[rMS-RPBEl] Ti (space group Fm-3m): cell volume per atom = 17.6 Å³/atom [expt.: Ti (P63/mmc): volume 17.66 Å³/atom (diffraction)]
[DFT-LDA] 1T-Li2NiO2, spins parallel: cell volume per atom = 7.9 Å³/atom [expt.: Li2NiO2 (Immm): volume 9.39 Å³/atom (diffraction)]
[GFN1-xTB (tight binding)] In3Al3P4As2 (space group P3m1), +2% biaxial strain in the (0001) plane: cell volume per atom = 24.3 Å³/atom
[GGA-PBEsol] SnHgZn2Te2Se2 (space group P1): cell volume per atom = 28.3 Å³/atom